{"formula": "orthorhombic Zr2N2Te", "sg": "Immm, no. 71", "case": "(001) in-plane biaxial strain of +1%", "xc": "r²SCAN", "onset of strong absorption (10 per μm) [eV]": 2.541, "reflectance at 589 nm [%]": 31.74, "refractive index at 589 nm": 3.578, "extinction coefficient at 589 nm": 0.080, "refractive index at 193 nm": 2.096, "extinction coefficient at 193 nm": 1.405}
{"formula": "cubic Rh2AuGe", "sg": "Fm-3m, no. 225", "xc": "PBEsol+SOC", "remark": "without LO-TO splitting", "highest zone-center phonon [cm-1]": 191}
{"formula": "tetragonal Bi2O2Se (bismuth oxyselenide)", "sg": "I4/mmm, no. 139", "case": "[100] axis strained uniaxially by +1.5%", "xc": "PET-MAD-S 1.6 (machine-learned potential)", "energy relative to the unstrained cell [meV/atom]": 1.604, "uniaxial stress, positive in tension [GPa]": 1.839}
{"formula": "rhombohedral Ni3AgCu2Sn2", "sg": "R3m, no. 160", "xc": "MACE-MPA-0 (machine-learned potential)", "lowest optical phonon at the zone centre (negative if imaginary) [cm⁻¹]": 55.79}
{"formula": "trigonal CoAg2CuIn2", "sg": "P3m1, no. 156", "xc": "LDA", "density of states within about 0.2 eV of the Fermi level [states/eV per atom]": 0.721, "spin polarisation near the Fermi level [%]": -55.44, "largest spin moment on one atom [μB]": 1.027}
{"formula": "tetragonal CdZnSnSe4", "sg": "I-4, no. 82", "xc": "PET-OMat-S (machine-learned potential)", "shear modulus (Hill average) [GPa]": 16.17, "Young's modulus (Hill average) [GPa]": 40.72, "elastic constant C11 [GPa]": 40.90, "elastic constant C12 [GPa]": 22.04, "elastic constant C13 [GPa]": 21.73, "elastic constant C33 [GPa]": 40.71}
{"formula": "Nb2VPt", "sg": "P42/mmc", "case": "spins alternating (100) planes", "xc": "HSE", "remark": "doubtful", "volume [Å³/atom]": 16.2}
{"formula": "cubic TiRhCoPb", "sg": "F-43m, no. 216", "xc": "GGA-PBEsol", "remark": "not the ground state", "volume [Å³/atom]": 15.3}
{"formula": "monoclinic ordered Hf0.5Ti0.5MoO4", "sg": "P2/m, no. 10", "xc": "GGA-PBEsol", "calculated band gap [eV]": 0.00}
{"formula": "rhombohedral PtAg", "sg": "R-3m, no. 166", "xc": "rSCAN", "density of states within about 0.2 eV of the Fermi level [states/eV per atom]": 0.619, "mean Fermi velocity [10⁵ m/s]": 5.840}
{"formula": "RhRu5", "sg": "Cmmm", "xc": "r²SCAN", "density of states within about 0.2 eV of the Fermi level [states/eV per atom]": 1.009, "shear modulus (Hill average) [GPa]": 205.9, "Young's modulus (Hill average) [GPa]": 510.0, "Poisson's ratio (Hill average)": 0.238, "longitudinal speed of sound in a polycrystal [km/s]": 6.951, "transverse speed of sound in a polycrystal [km/s]": 4.074}
{"formula": "tetragonal WRu3CoSi5", "sg": "P4mm, no. 99", "case": "(001) in-plane biaxial strain of +1.2%", "xc": "HSE", "density of states within about 0.2 eV of the Fermi level [states/eV per atom]": 0.391, "energy relative to the unstrained cell [meV/atom]": 5.892, "mean in-plane stress, positive in tension [GPa]": 6.060}
{"formula": "trigonal NiTi", "sg": "P31m, no. 157", "case": "[0001] axis strained uniaxially by +1%", "xc": "GGA-PBEsol", "mean transverse strain [%]": -0.383}
{"formula": "monoclinic K2ThCu2S4", "sg": "C2/m, no. 12", "xc": "HSE", "calculated band gap [eV]": 2.10, "observed": "band gap 2.17 eV (optical measurement)"}
{"formula": "cubic TiB12", "sg": "Fm-3m, no. 225", "xc": "GGA-PBEsol", "bulk modulus [GPa]": 232}
{"formula": "cubic MnNi7", "sg": "Fm-3m, no. 225", "case": "16 GPa", "xc": "HSEsol", "magnetic moment [μB/atom]": 1.14}